DFT results

BLYP predicts that WC-type HfS (P-6m2, #187) ((11-20)-plane biaxial strain: -2.4%) has a calculated bandgap energy of 0.00 eV.

r²SCAN gives PdNi₃Si₄ (Amm2, #38) ((100)-plane biaxial strain: +2%) a calculated bandgap energy of 0.00 eV.

PBEsol gives CdGa₄As₄S (R3m, #160) (in the ZnGa₄As₄S lattice) a calculated bandgap energy of 0.68 eV.

rVV10 gives LaSc₂F₃At₆ (Cm, #8) a calculated bandgap energy of 1.23 eV.

r²SCANh predicts that CaReBr₅Cl (P1, #1) (in the CaMnBr₅Cl lattice) has a calculated bandgap energy of 2.36 eV.

rev-vdW-DF2 gives Hf₂TiSiO₈ (I-4m2, #119) (external pressure of 3 GPa) a calculated bandgap energy of 3.74 eV.

HSE06 gives Ta2TiC3 (I4/mmm) a calculated bandgap energy of 0.00 eV.

HSE06 predicts that CoInO₄ (P2₁/c, #14) (remark: doubtful) has a calculated bandgap energy of 0.76 eV.

HSE12s predicts that dhcp Pd (P6₃/mmc, #194) has a calculated bandgap energy of 0.00 eV. Measurements on Pd (phase not stated) find a band gap of 0 eV (a metal, no gap).

HSE06 gives NbWPt₂ (Pmmm, #47) a calculated bandgap energy of 0.00 eV.

rVV10 predicts that Au2WS4 (I-42m) has a calculated bandgap energy of 0.66 eV.

r²SCAN predicts that GaAl₂N₃ (P-3m1, #164) (external pressure of 8 GPa) has a calculated bandgap energy of 3.83 eV. In the lab, GaAl2N3 (alloy, P63mc) shows a band gap of 4.87 eV (film, optical transmittance and reflectance).

HSE06 gives VPdS₂ (P-6m2, #187) a calculated bandgap energy of 0.00 eV.

PBEsol+DMFT gives TiNbV2N4 (P3m1) a calculated bandgap energy of 0.00 eV.

HISS gives HfTi2Te6 (P-31m) a calculated bandgap energy of 0.00 eV.

HSE06 predicts that GeO₂ (Pa-3, #205) has a calculated bandgap energy of 3.18 eV. In the lab, GeO2 (rutile, P42/mnm) shows a band gap of 4.68 eV (10 K, optical absorption).